compound, symmetry, case, method, remark, result, experiment
In2Al2BP5, Cm, -1.2% biaxial strain in the (010) plane, DFT-PBEsol, -, calculated smallest direct gap 0.620 eV, -
BeCd₃SeTe₃, Amm2, -, DFT-PBEsol, without LO-TO splitting, highest optical phonon frequency at Γ 443 cm^-1, -
Ca₂GeF₈, C2/m, -, PET-MAD-S 1.6 (machine-learned potential), -, formation energy per atom -3.56 eV per atom, -
Zr₃O, P6₃22, under 10 GPa pressure, DFT (r2SCAN), -, atomic volume 16.9 Å³/atom, Zr3O (R-3c) at ambient pressure: volume 17.83 Å³/atom (diffraction)
CH₃Cl, Cmc2₁, under 1.5 GPa pressure, HSE06+D3, -, calculated smallest direct gap 7.410 eV, -
ZnPbTeO₆, P312, -, DFT-PBEsol, -, density of states N(E) averaged over approximately EF ± 0.2 eV 0.300 states/eV per atom, -
Nb₃VSe₁₀, Pm, -, PET-MAD-S 1.6+D3(BJ) (machine-learned potential), -, B0 24 GPa, -
Hf₂In₂C, R-3m, -, DFT-PBEsol, -, B0 113 GPa, -
Ni₂MnSb, P4₂/mmc, -, DFT-PBEsol, -, density of states N(E) averaged over approximately EF ± 0.4 eV 0.612 states/eV per atom; spin polarization near EF -14.72 %; highest spin moment of any atom 3.563 μ_B; relative energy vs. Fm-3m ordering 152.1 meV atom⁻¹, -
Cr₃Al₂B₂, Cmmm, -, DFT-PBEsol, not the ground state, atomic volume 10.4 Å³/atom, -
C₄H₃N₃, Pc, -, HSE06+D3, -, calculated bandgap 5.46 eV, -
CrNi₆Ge, P4/mmm, -, MS0, doubtful, formation energy per atom -0.14 eV per atom, -